Simulation summary

* wurtzite-derived Zn₂PN₃: HSE06+D3 E_form -0.55 eV atom⁻¹
* CrSnSbO6 in P42nm: HSE06 hybrid DFT E_form -1.79 eV atom⁻¹
* AlSiPo in R-3m: r2SCAN meta-GGA E_form -0.14 eV atom⁻¹
* rhombohedral CeLaN₂ in R3̄m: r2SCAN meta-GGA E_form -1.62 eV atom⁻¹
* tetragonal ordered HgTe₀.₂₅Se₀.₇₅ in I4̄2m: r²SCANh E_form -0.27 eV atom⁻¹
* orthorhombic Ga₄NiGd in Cmcm: r2SCAN meta-GGA E_form -0.56 eV atom⁻¹
* orthorhombic TaZrP in Pnma: r2SCAN meta-GGA E_form -1.13 eV atom⁻¹
* orthorhombic CuYBaSe₃ in Cmcm: r2SCAN meta-GGA E_form -1.85 eV atom⁻¹
* cubic InCu₆O₈ in Fm3̄m: r2SCAN meta-GGA E_form -0.91 eV atom⁻¹
* monoclinic BiSb₇P₈O₃₂ in Cm: rev-vdW-DF2 E_form -1.97 eV atom⁻¹
* PdTl2As in R3m: r2SCAN meta-GGA E_form -0.19 eV atom⁻¹
* BaSrLaBiO6 in P-1: r²SCAN+rVV10 E_form -2.65 eV atom⁻¹
* orthorhombic MgB₁₂C₂ in Imma: r2SCAN meta-GGA E_form -0.19 eV atom⁻¹
* Sc5Pd3 in P63/mcm: r2SCAN meta-GGA E_form -0.69 eV atom⁻¹
* Al₂ZnO₄ spinel: r²SCAN0 E_form -2.98 eV atom⁻¹ [experiment: formation enthalpy -2071.1 kJ/mol (cubic, 298 K)]
* ZnInAsSe in Pmn21: r²SCAN+rVV10 E_form -0.56 eV atom⁻¹
* cubic ordered Mg₀.₁₈₇₅Cd₀.₀₆₂₅Zn₀.₇₅S in I4̄3m: r2SCAN meta-GGA E_form -1.09 eV atom⁻¹
* monoclinic ZrGe₇Si₁₆S₄₈ in C2: r²SCANh E_form -0.64 eV atom⁻¹
* trigonal InSiS₃ in P3̄1m: r²SCAN+rVV10 E_form -0.74 eV atom⁻¹
* tetragonal CoYBN in P4/nmm: r2SCAN meta-GGA E_form -1.15 eV atom⁻¹
* orthorhombic MoBr₂Cl in Pmmn: r²SCAN+U+rVV10 E_form -0.99 eV atom⁻¹
* orthorhombic Al₂Pd₅Si in Pbam: DFT-LDA E_form -0.83 eV atom⁻¹
* tetragonal Cu₄Ti₃ in I4/mmm: r2SCAN meta-GGA E_form -0.14 eV atom⁻¹ [experiment: formation enthalpy -68 kJ/mol (calorimetry)]
* Na2CeMnO4 in P2/m: r²SCAN+U E_form -2.52 eV atom⁻¹
* rhombohedral BaTiO3 in R3m: HSE06 hybrid DFT E_form -3.23 eV atom⁻¹ [experiment: BaTiO3 (P4mm): formation enthalpy -1659.8 kJ/mol (298 K)]
* Th2Co17 in R-3m: r2SCAN meta-GGA E_form -0.06 eV atom⁻¹
* monoclinic Pd₇Fe₅ in C2/m: r2SCAN meta-GGA E_form -0.11 eV atom⁻¹
* monoclinic RhCs₄O₅ in P2₁/m: r2SCAN meta-GGA E_form -1.21 eV atom⁻¹
* hexagonal InMgDy in P6̄2m: r2SCAN meta-GGA E_form -0.51 eV atom⁻¹
* hexagonal ZnTe in P6₃mc: r²SCAN+rVV10 E_form -0.53 eV atom⁻¹ [experiment: ZnTe (F-43m): formation enthalpy -117.6 kJ/mol]
* tetragonal Pd₅Mg₂Y in I4/mmm: r2SCAN meta-GGA E_form -0.78 eV atom⁻¹
* tetragonal AcLiN in P4/nmm: r2SCAN meta-GGA E_form -0.89 eV atom⁻¹